First-principles data

formula & symmetry & case & method & remark & result & measured \\
\hline
BiIK2O6 & Fm-3m & - & GGA-PBEsol & - & mean high-frequency relative permittivity 5.598; static refractive index n(0) averaged over directions 2.366; optical anisotropy Δn (n_e − n_o) 0.000 & - \\
ordered Ti0.2Hf0.8 & R-3m & cell parameters taken from TiTa4 & GGA-PBEsol & - & average nearest-neighbor distance ⟨d_NN⟩ 2.785 Å; mean distance between the hafnium site and the 8 closest atoms 2.835 Å & - \\
CoGeMn2 & F-43m & -3% isotropic strain within the (001) plane & rSCAN & doubtful: the run may have ended in a false, metastable or unconverged electronic or spin state & total magnetic moment per atom 2.2 Bohr magnetons per atom & unstrained CoGeMn2 (F-43m): saturation moment per atom = 0.7475 μB (polycrystal, 5 K, SQUID) \\
BaHf2KO6 & Fm-3m & - & GAM & - & formation energy -2.6 eV atom⁻¹ & - \\
tetragonal O2Zr & - & 5 GPa & HSE06+BSE & - & n(589 nm) with excitonic effects 2.341 & O2Zr (tetragonal, P42/nmc): refractive index = 2.05 (film, visible region, approximate) \\
Hf2Ni & I4/mcm & - & vdW-DF-cx & - & density of states within about 0.2 eV of the Fermi energy 1.033 states/eV per atom & - \\
LaNaS2 & R-3m & - & HSE & - & calculated E_g 3.4 eV & - \\
AgB2LiTe4 & I-4 & - & r²SCAN & - & atomic volume 24 Å³ per atom & - \\
CaSn2Te3 & P-3m1 & - & r²SCAN & without LO-TO splitting & top zone-centre optical mode 186 cm⁻¹ & - \\
Nb3CrC4 & Pm-3m & -2% biaxial strain in the (001) plane & GGA-PBEsol & - & softest optical mode frequency at q = 0 (negative if unstable) 161.8 cm⁻¹ & - \\
AlCdGaS2SeTe & P1 & - & r²SCAN & without LO-TO splitting & top zone-centre optical mode 434 cm⁻¹ & - \\
Al4In2P5Sb & P3m1 & - & optB88-vdW & - & calculated E_g 0.6 eV & - \\
RuZr3 & Immm & - & HSE & - & density of states within about 0.2 eV of the Fermi energy 0.768 states/eV per atom; average Fermi velocity 3.534 10⁵ m/s & - \\
YNi3Zn2 & P6/mmm & - & SevenNet-l3i5 (machine-learned potential) & - & softest optical mode frequency at q = 0 (negative if unstable) 25.79 cm⁻¹ & - \\
Na2AgAuF8 & Fmmm & - & GGA-PBEsol & - & formation energy -1.7 eV atom⁻¹ & - \\
AlB2N3 & P3m1 & +2% biaxial strain in the (11-20) plane & PET-OMAD-S (machine-learned potential) & - & E_strain 12.16 meV atom⁻¹; average of the two in-plane principal stresses (tension taken as positive) 12.71 GPa & - \\
BaSe2Sr5Te4 & C2/m & - & HSE & - & calculated E_g 2.4 eV & - \\
AuGaSe2 & C2 & cell parameters taken from AuInSe2 & HSE & - & calculated E_g^dir 1.286 eV & - \\
AsAuKRb & P21/m & - & r²SCAN & doubtful & static k value 11 & - \\
Ca6S6Se2Zr & Fm-3m & - & HISS+SOC & without LO-TO splitting & top zone-centre optical mode 313 cm⁻¹ & - \\
PdRu7Si4 & I-42m & - & GGA-PBEsol & without LO-TO splitting & top zone-centre optical mode 398 cm⁻¹ & - \\
TiNbGe & P4/nmm & - & r²SCAN & - & formation energy -0.6 eV atom⁻¹ & - \\
ordered KMgP0.5Sb0.5 & P4mm & - & r²SCAN & - & softest optical mode frequency at q = 0 (negative if unstable) 87.13 cm⁻¹; Tr(κ_L)/3 at 300 K 2.861 W/m-K; κ_ph(300 K) perpendicular to the c axis 3.610 W/m-K; c-axis lattice thermal conductivity at 300 K 1.361 W/m-K; directionally averaged lattice thermal conductivity at 300 K without isotope scattering 2.897 W/m-K & - \\
N3Ti4 & Cmmm & -1.5% strain applied along the [010] axis & r²SCAN & - & atomic volume 11 Å³ per atom & - \\